DFT results

According to HSE06@PBE, Li5AgCl6 (P-3m1) (-4.5% uniaxial strain along [1-100]) has a calculated direct band gap of 4.991 eV.
According to r2SCAN meta-GGA, AuBiTeSe (R3m) has a density of states within about 0.2 eV of the Fermi energy of 0.269 states/eV per atom and a mean Fermi speed of 7.591 10⁵ m/s.
According to LAK, W3CrO12 (P4/mmm) has a density of states within about 0.4 eV of the Fermi energy of 0.276 states/eV per atom.
At the PET-OMat-S (machine-learned potential) level, Co3IrSi4 (R3) shows a second-order elastic constant C44 of 94.70 GPa, an isotropic Poisson ratio (VRH) of 0.310, a longitudinal sound speed in the polycrystalline material of 6.358 km/s, a polycrystalline shear wave velocity of 3.334 km/s and a Debye temperature from elastic constants of 490.1 K.
According to r2SCAN meta-GGA, eta-Hf3N2 (R-3m) ((0001) plane strained biaxially by +2%) has a unit-cell edge length a of 3.272 Å, a cell parameter along the c axis of 23.04 Å, a density of 13.14 g/cm³, a mean distance to the closest neighbouring atom of 2.287 Å, a minimum first-shell coordination distance d_min of N of 2.270 Å and a largest N–ligand distance in the first coordination shell of 2.312 Å. In experiments on unstrained Hf3N2 (ε, R-3m), a = 3.206, c = 23.26 Å (X-ray powder diffraction).
At the MACE-MPA-0 (machine-learned potential) level, ScIn2Al3N6 (P31m) shows a volume of 12.9 Å3/atom.
At the LAK level, Fe2CoPtNi4 (Pmmm) (sheared by +0.75% between the [100] and [010] axes) shows a density of states within about 0.2 eV of the Fermi energy of 0.325 states/eV per atom, a spin polarisation in the vicinity of the Fermi level of -24.90 % and a largest atomic spin magnetic moment of 3.212 μ_B.
At the PBE+D3(BJ) level, Be3CS (P3m1) (-3.6% equibiaxial strain in (0001), other strain components zero) shows a static ε_r of 15.0.
According to SevenNet-0 (machine-learned potential), Hf8C5 (R-3m) (+2% biaxial strain in the (0001) plane) has a volume of 15.6 Å3/atom.
According to BLYP, YIn2N3 (C2/c) ((001) plane strained biaxially by -3%) has a calculated direct band gap of 1.233 eV.
At the AM05+U level, tetragonal SrTiO3 (I4/mcm) ((001) plane strained biaxially by -3%) shows a volume of 11.6 Å3/atom. Measurements on unstrained SrTiO3 (I4/mcm) find a volume of 11.84 Å³/atom (diffraction).
At the r2SCAN meta-GGA level, CdSn3S3Te (Pmm2) (remark: doubtful) shows a density of states within about 0.2 eV of the Fermi energy of 0.078 states/eV per atom.